First-principles data

With r2SCAN+rVV10, we obtain for a neutral Pb interstitial in PbVO3Cl [Pnma, orthorhombic] (48-atom supercell) a total magnetic moment per cell of 2 μ_B and a maximum site-projected spin moment of 0.724 μ_B.
Calculations on CoPSe [Pca21] with HISS yield a calculated energy gap of 2.13 eV.
Calculations on the (100) surface of Cs2TiClBr5 [I4mm] (14.9 Å film) with r2SCAN meta-GGA yield a γ_surf of 0.11 J/m2.
Calculations on a (100)-oriented Ba3Al2Sn2 surface [Immm, orthorhombic] (film thickness 4.6 Å) with DFT (PBEsol) yield a γ_surf of 0.71 J/m2.
With DFT (PBEsol), we obtain for TiTaGe [P-62m, hexagonal] a volume of 16.0 Å^3/atom.
With HSE06 hybrid DFT, we obtain for FrVN2 [Fd-3m, cubic] a lattice constant a of 8.322 angstrom.
With DFT (PBEsol), we obtain for Y5InTe4 [I4/m, tetragonal] a bulk modulus of 64 GPa.
With r2SCAN+rVV10+SOC, we obtain for SrCuBi [P-6m2, hexagonal] a N(E) within ~0.4 eV of EF of 0.240 states/eV per atom.
Calculations on Sc3Ru2Ga [P4/mmm, tetragonal] with PET-OMAD-S (machine-learned potential) yield a bulk modulus of 117 GPa.
Calculations on FeSnPb [Ima2] with SevenNet-l3i5 (machine-learned potential) yield a bulk modulus of 86 GPa.
With DFT (PBEsol), we obtain for a (110)-oriented CrMoAs2 surface [Pmc21, orthorhombic] (film thickness 8.7 Å) (remark: doubtful) a calculated energy gap of 0.00 eV.
With DFT (PBEsol), we obtain for Co3Cu4Al [P3m1, trigonal] a lattice constant a of 2.535 angstrom and a cell parameter along the c axis of 16.40 angstrom.
With optB88-vdW, we obtain for Ba3Ca [P4/mmm] a N(E) within ~0.2 eV of EF of 1.503 states/eV per atom.
Calculations on a (110)-oriented ScHfP2 surface [I41/amd, tetragonal] (film thickness 5.5 Å) with r2SCAN+SOC yield a work function φ of 3.96 eV.
With r2SCAN meta-GGA, we obtain for a (11-20)-oriented Rb4SSe surface [R-3m, rhombohedral] (film thickness 5.5 Å) an ionization energy of 3.17 eV.
With HSE06 hybrid DFT, we obtain for a substitutional Ge impurity at the Al site (3-fold site) in Ba3Al5 [P63/mmc, hexagonal] (substitution level 1/20) a substitutional energy of -0.78 eV.
With DFT (PBEsol), we obtain for W substituting for Ru in Ba3ZrRu2O9 [P63/mmc] (1 in 4) a substitutional energy of -4.04 eV.
With HSE06 hybrid DFT, we obtain for In4Al4P7As [Pm, monoclinic] a calculated width of the largest electronic gap close to EF of 1.906 eV and a calculated E_LUMO − E_HOMO of 1.906 eV.
Calculations on K2FeO6I [Fm-3m] with rVV10 (remark: not the ground state) yield a maximum site-projected spin moment of 3.894 μ_B.
Calculations on β-PbO [Pbcm] with rev-vdW-DF2 yield a volume of 19.6 Å^3/atom. Experimentally, it has a volume of 19.08 Å³/atom (diffraction).
With MVS, we obtain for Co2GaAl [Fm-3m, cubic] a N(E) within ~0.2 eV of EF of 0.534 states/eV per atom and a Fermi velocity averaged over the Fermi surface of 3.075 10⁵ m/s.
Calculations on CaNi4Ga6 [P-6m2] with HSE06 hybrid DFT yield a volume of 14.8 Å^3/atom.
With r2SCAN meta-GGA, we obtain for a substitutional Co impurity at the Cu site in LaNi3Cu2 [P6/mmm, hexagonal] (substitution level 1/12) a N(E) within ~0.4 eV of EF of 0.673 states/eV per atom, a spin polarization near EF of -18.93 %, a total magnetic moment per cell of 2.893 μ_B and a maximum site-projected spin moment of 1.629 μ_B.
Calculations on a neutral Tl vacancy (8-fold site) in Pd3Tl2Se2 [R-3m, rhombohedral] (28-atom supercell) with DFT (PBEsol) yield a N(E) within ~0.4 eV of EF of 0.497 states/eV per atom.